LiYSe2 (space group P4/mmm) / HSE06 / cell volume per atom 23 Å³ per atom
NbNi₂Si₂ (space group No. 139) / BLYP / cell volume per atom 14 Å³ per atom
BaZrO3 (space group Cmmm) / r2SCAN+D3(BJ) / cell volume per atom 15 Å³ per atom [experiment: BaZrO3 (Pm-3m): volume = 14.73 Å³/atom (diffraction)]
BaSrPb4As4 (space group P2/m) / r2SCAN+rVV10+SOC / cell volume per atom 31 Å³ per atom